Simulation summary

When hexagonal La3Ni2PtZn3 (space group P-62m) is calculated with DFT (r2SCAN), the plasma frequency ω_p is 3.62 eV, the rms electron group velocity at E_F is 3.74 ×10⁵ m/s, the product of resistivity and mean free path is 15.2 ×10⁻¹⁶ Ω m², the minimum plasma frequency is 3.26 eV, the ω_p,max is 4.26 eV and the product of resistivity and electron mean free path along the most favourable axis is 10.5 ×10⁻¹⁶ Ω m². We ran DFT (r2SCAN) on monoclinic Hf8C2N3 (space group C2/m) and found that its shear modulus is 112 GPa, its elastic modulus is 283 GPa, its Poisson's coefficient ν is 0.27, its volumetric mass density is 13.1 g/cm^3, its modulus of hydrostatic compression is 201 GPa and its universal anisotropic index is 0.19. When triclinic Sr2CoMoO6 (space group P-1) is calculated with r2SCAN+U, the hole effective mass at 8° from the a axis is 2.5 m_0, the effective hole mass along a direction tilted 29° from the c axis is 7.1 m_0 and the effective hole mass at 20 degrees from the direction perpendicular to the a–c plane is 14 m_0. When hexagonal Zr2MoB6 (space group P6/mmm) is calculated with DFT (r2SCAN), the Zr 4d orbital occupancy per atom is 3.0, the DOS-weighted average of E − E_F over occupied Zr 4d states is -4.20 eV, the Mo 4d orbital occupancy per atom is 5.0, the DOS-weighted average of E − E_F over occupied Mo 4d states is -3.59 eV, the B 2p orbital occupancy per atom is 2.5 and the DOS-weighted average of E − E_F over occupied B 2p states is -5.44 eV. When hexagonal Sc3RhIn2Al3 (space group P-62m) is calculated with DFT (r2SCAN), the cell volume per atom is 19.4 Å3/atom. We ran DFT (r2SCAN) on the 119Sn nuclear gamma resonance (NGR) spectrum of tetragonal Ca2AgZn3Sn4 (space group P-4m2) and found that its mean isomer shift δ with respect to CaSnO3 or SnO2 is 2.03 mm/s. When monoclinic Tl2Ba2AgO6 (space group C2/m) is calculated with DFT (r2SCAN), the minimum thallium–oxygen bond distance d_min is 1.99 Å, the minimum silver–oxygen bond distance d_min is 2.04 Å and the minimum barium–oxygen bond distance d_min is 2.78 Å. We ran DFT (r2SCAN) on orthorhombic SrMgAg2Ga (space group Imm2) and found that its volume-normalized absorption cross section of a small nanosphere in water (400–700 nm) is 28 μm²/μm³ and its volume-normalized absorption cross section of a small nanosphere in water (700–1350 nm) is 4.4 μm²/μm³. We ran DFT (r2SCAN) on tetragonal YZrIn6 (space group P4/mmm) and found that its CIE L* is 85, its redness (a*) is -3, its CIELAB b* (+ yellow, − blue) is 3 and its C*_ab is 4. When hexagonal NaBaAs (space group P-62m) is calculated with r2SCAN+rVV10, the cell volume per atom is 29.8 Å3/atom. We ran DFT (r2SCAN) on monoclinic Li2MgNpSe4 (space group P2/m) and found that its average electron effective mass is 10.00 m_0. When orthorhombic Ba2OS (space group Pmn21) is calculated with r2SCAN+rVV10, the effective mass of electrons along the crystallographic a axis is 0.33 m_0, the electron m* (∥ b) is 0.44 m_0 and the electron mass parallel to the c-axis is 1.3 m_0. We ran r2SCAN+U on cubic K2ZnMnF6 (space group Fm-3m) and found that its E_hull is 1 meV/atom and its volumetric mass density is 3.71 g/cm^3. We ran DFT (r2SCAN) on orthorhombic SrMg4Zn (space group Pmma) and found that its minimum magnesium–zinc bond distance d_min is 2.69 Å and its minimum strontium–zinc bond distance d_min is 3.21 Å. When tetragonal GaZrMoO6 (space group P42nm) is calculated with hybrid DFT (HSE06), the largest absolute integrated magnetization in any Mo atomic sphere is 0.52 μ_B. When TlI-type TlBr is calculated with hybrid DFT (HSE06), the theoretical minimum direct band gap is 2.69 eV, the theoretical SOC-corrected band gap is 2.44 eV and the theoretical smallest same-k valence-to-conduction gap with SOC is 2.48 eV. Experiment gives TlBr (Pm-3m) a smallest direct gap of 3.05 eV (optical) and a band gap of 2.68 eV.